| Compound | Symmetry | Case | Functional | Result | experimental value |
|---|---|---|---|---|---|
| RhZnGa2 | P42nm, no. 102 | spin-unpolarized | r²SCAN | V/N 17.4 Å^3/atom | - |
| Na7NbSiSe8 | P1 | - | HSE | total magnetic moment per atom 0.00 μB/atom | - |
| Mg3TeS2 | Imm2 | - | r²SCAN+rVV10 | formation energy -1.41 eV atom⁻¹ | - |
| LiAgFeF6 | P42nm, no. 102 | - | r²SCANh | formation energy -2.36 eV atom⁻¹ | - |
| Ba2BiInS5 | Cmc21, no. 36 | - | mBJ | calculated Eg^dir − Eg (mBJ) 0.40 eV | - |
| Ca2ZnN2 | I4/mmm | - | r²SCANh | formation energy -0.84 eV atom⁻¹ | formation enthalpy = -379 kJ/mol (298 K, calorimetry) |
| Cs2RhTlH6 | Fm-3m | - | HSE | calculated electronic band gap 2.54 eV | - |
| CdMoBr6 | P312, no. 149 | - | r²SCAN+rVV10 | calculated electronic band gap 0.00 eV | - |
| Zr2Pt2GaSb | Pmn21, no. 31 | - | r²SCAN+D3 | total magnetic moment per atom 0.00 μB/atom | - |
| dipotassium pentafluoroaluminate | P4/mmm, no. 123 | - | r²SCAN | V/N 16.0 Å^3/atom | volume = 16.45 Å³/atom (diffraction) |
| thortveitite-type cobalt(II) pyrophosphate | - | - | r²SCAN+U | ρ 4.07 g cm⁻³; energy relative to competing phases 8 meV per atom | - |
| CsCuC2 | P42/mmc, no. 131 | - | r²SCAN | calculated electronic band gap 1.81 eV | - |
| SnSi2S6 | Fdd2, no. 43 | - | r²SCAN+rVV10 | ρ 2.70 g cm⁻³; energy relative to competing phases 35 meV per atom; E_coh per atom 4.15 eV atom⁻¹ | - |
| CaMg(TeO3)2 | R3, no. 146 | - | GGA-PBE | ρ 3.68 g cm⁻³; energy relative to competing phases 50 meV per atom; E_coh per atom 4.49 eV atom⁻¹ | - |
| MgBe2N2 | P-3m1, no. 164 | - | GGA-PBE | V/N 7.7 Å^3/atom | volume = 7.70 Å³/atom (diffraction) |
| IrSBr5 | P-1, no. 2 | - | LDA | formation energy -0.21 eV atom⁻¹ | - |
| MnBeAs | P4/nmm, no. 129 | - | HSE | calculated electronic band gap 0.00 eV | - |
| Cs2MnAuF8 | C2/m, no. 12 | - | r²SCAN+U+rVV10 | formation energy -2.44 eV atom⁻¹ | - |
| AgBiO2 | P21/m, no. 11 | - | r²SCAN | V/N 18.2 Å^3/atom | - |
| SrAl2Se2S2 | C2, no. 5 | - | HSE | total magnetic moment per atom 0.00 μB/atom | - |
| Na2FeON | I212121, no. 24 | - | r²SCAN | formation energy -0.77 eV atom⁻¹ | - |
| YTeCl | P4/nmm, no. 129 | - | HSE | calculated minimum direct band gap 1.20 eV | - |
| Ru2TiSi | Fm-3m | - | r²SCAN+rVV10 | formation energy -0.98 eV atom⁻¹ | - |
| ThIr2P2 | P4/nmm, no. 129 | - | GGA-PBEsol | V/N 16.5 Å^3/atom | - |